First-principles data

crystal; symmetry; case; experiment; functional; result
orthorhombic TaVNbRu; Imma; -; -; r2SCAN+SOC; "density of states N(E) averaged over approximately EF ± 0.4 eV 0.603 states/eV per atom; mixing energy relative to Ta2NbRu and V2NbRu in the P4/mmm structure 42.86 meV per atom"
cubic MnFeNiGa; F-43m; at 2.5 GPa; -; PBEsol+DMFT; "largest long-lived d-shell local moment in the paramagnetic state 3.117 μ_B; largest equal-time local magnetic moment of any d shell 3.373 μ_B"
post-perovskite calcium stannate; -; ε_[100] = +2%, uniaxial; unstrained CaSnO3 (Pm-3m): volume = 10.97 Å³/atom (diffraction); PET-OMat-S+D3(BJ) (machine-learned potential); volume per atom 12.5 A^3/atom
zinc-blende magnesium telluride; -; -; -; PET-OMAD-S (machine-learned potential); "mean κ_lat (T = 300 K) 9.602 W/m-K; Tr(κL)/3 at room temperature with zero isotopic mass variance 9.897 W/m-K"
tetragonal CeSnO4; P4/mmm; -4.5% biaxial strain parallel to (001); -; r2SCAN; lowest optical phonon frequency at Γ (imaginary shown as negative) -305.1 cm⁻¹
hexagonal ThTlInF6; P-6; -1.5% biaxial strain parallel to (0001); -; HSE06; "calculated smallest valence-to-conduction band gap at the same k-point 3.405 eV; elastic strain energy 2.255 meV per atom; half-trace of the in-plane stress tensor (compression negative) -1.393 GPa"
orthorhombic K2NaLiZn2Se4; C222; -; -; PET-OMAD-S (machine-learned potential); K0 25 GPa
tetragonal AlP (aluminum phosphide); P42/mnm; -; -; BLYP; volume per atom 23.0 A^3/atom